Task: estimate the SevenNet-l3i5 (machine-learned potential) result for SrCd2CO (P3m1, #156).
Answer: elastic constant C11 82.12 GPa, elastic constant C12 68.55 GPa, elastic constant C13 37.42 GPa, elastic constant C33 90.79 GPa and elastic constant C44 -47.62 GPa

Task: estimate the DFT (PBEsol) result for GaAlPSb (P3m1, #156) (+1.12% [1-100]/[0001] shear strain) (remark: without LO-TO splitting).
Answer: highest zone-center phonon frequency 416 cm-1

Q: What does HSE06@PBE give for Zn2STe (P3m1, #156) (under uniaxial strain of -2.25% in the [1-100] direction, other dimensions fixed)?
A: The computed smallest direct gap is 0.987 eV.

Q: What does PBE+D3(BJ) give for In2Al3As5 (C2) (+2% biaxial strain in the (001) plane)?
A: The hole mass (harmonic mean over directions) is 0.110 m_e.

Q: What does hybrid DFT (HSE06) give for spinel cadmium chromium sulfide (Fd-3m, #227)?
A: The largest spin moment on one atom is 3.077 μB.
Measurements on CdCr2S4 (Fd-3m) find an ordered moment of 3 μB (normal cubic spinel, single crystal, for Cr, 2 K, SQUID magnetometry).

Q: What does DFT (r2SCAN) give for Pb2ZrSnO6 (P4mm, #99)?
A: The computed smallest direct gap is 3.075 eV.

Task: estimate the MACE-MPA-0 (machine-learned potential) result for NaCaHfNbO6 (F-43m).
Answer: formation energy -2.99 eV/atom

Task: estimate the DFT (PBE) result for ScCdInO4 (Imma, #74).
Answer: lattice constant a 6.473 Å, lattice constant b 6.545 Å, lattice constant c 9.245 Å, density 5.701 g/cm³, mean distance to the nearest neighbour 2.168 Å and shortest distance from In to its first shell of neighbours 2.201 Å

Task: estimate the PBE+D3(BJ) result for zirconium tetrachloride (P2/c, #13) ((010) biaxial strain, ε = +1.2%).
Answer: lattice constant a 6.401 Å, lattice constant b 7.345 Å, lattice constant c 6.283 Å, density 2.766 g/cm³, mean distance to the nearest neighbour 2.398 Å and shortest distance from Zr to its first shell of neighbours 2.326 Å
When ZrCl4 (P2/c) is measured, a = 6.361, b = 7.407, c = 6.256 Å (X-ray diffraction, on the paper's own axes). When unstrained ZrCl4 (P2/c) is measured, the density is 2.8 g/cm³ (specific gravity).

Task: estimate the WC result for rock-salt tin antimonide (uniaxial strain ε = -1% along [001]).
Answer: density of states within about 0.2 eV of the Fermi level 0.462 states/eV per atom and mean Fermi velocity 13.30 10⁵ m/s

Task: estimate the optB86b-vdW result for rock-salt TiN (Fm-3m).
Answer: density of states within about 0.2 eV of the Fermi level 0.420 states/eV per atom and mean Fermi velocity 7.055 10⁵ m/s

Task: estimate the DFT (PBE) result for Hf4C3N (R-3m, #166) ((0001) biaxial strain, ε = +0.5%).
Answer: strain normal to the (0001) plane -0.252 %

Q: What does DFT (PBEsol) give for Lu2ScAlO6 (R-3, #148) (R-3 configuration, 64% heteroatomic pairs)?
A: The density is 7.420 g/cm³, the mean distance to the nearest neighbour is 1.990 Å, the lattice constant a is 5.468 Å and the lattice constant c is 26.85 Å.

Q: What does PET-MAD-S 1.6 (machine-learned potential) give for SnCdSeTe (P4/mmm, #123)?
A: The elastic constant C44 is 17.55 GPa, the Poisson's ratio (Hill average) is 0.282, the longitudinal speed of sound in a polycrystal is 3.597 km/s, the transverse speed of sound in a polycrystal is 1.982 km/s and the elastic Debye temperature is 217.5 K.

Task: estimate the DFT (r2SCAN) result for Ti3MoIrCu5 (Amm2, #38) (8 GPa).
Answer: lattice constant a 4.331 Å, lattice constant b 4.301 Å, lattice constant c 14.14 Å, density 9.450 g/cm³, mean distance to the nearest neighbour 2.536 Å and mean distance from the Mo site to its 14 nearest neighbours 2.778 Å

Q: What does DFT (PBEsol) give for CsTlTiH6 (P3m1)?
A: The density is 4.917 g/cm³, the mean distance to the nearest neighbour is 1.968 Å, the lattice constant a is 5.405 Å, the lattice constant c is 5.221 Å and the mean distance from the H site to its first shell of neighbours is 1.785 Å.

Q: What does DFT (r2SCAN) give for MoPtNiAl3 (Amm2)?
A: The formation energy is -0.60 eV/atom.

Task: estimate the DFT (LDA) result for IrNi3GeSi3 (Pm, #6).
Answer: density of states within about 0.2 eV of the Fermi level 0.274 states/eV per atom

Q: What does HSE06@PBE give for Ag2PdP2O7 (C2/c) (-1% biaxial strain in the (010) plane)?
A: The computed smallest direct gap is 3.180 eV.

Q: What does DFT (PBE) give for CaCu5-type YCu5 (P6/mmm)?
A: The formation energy is -0.20 eV/atom.

Task: estimate the DFT (PBE) result for Ge3Si (P6_3mc, #186).
Answer: volume 23.1 Å³/atom

Q: What does DFT (PBEsol) give for CrNbN2 (P4/mmm, #123)?
A: The lattice constant a is 3.027 Å, the lattice constant c is 4.219 Å, the density is 7.428 g/cm³, the mean distance to the nearest neighbour is 2.110 Å, the shortest distance from N to its first shell of neighbours is 2.110 Å and the longest distance from N to its first shell of neighbours is 2.140 Å.

Q: What does DFT (PBEsol) give for barium iron niobate (P4/mmm, #123) ((001) biaxial strain, ε = +0.8%)?
A: The strain normal to the (001) plane is -0.778 %.

Task: estimate the DFT (r2SCAN) result for silica (C2/c, #15) (uniaxial strain ε = -0.75% along [100]).
Answer: mean electron effective mass 0.54 m_e
When SiO2 (amorphous) is measured, the electron mass is 0.5 m_e (film, tunnelling effective mass, thermally grown thin oxide, Fowler-Nordheim tunnelling).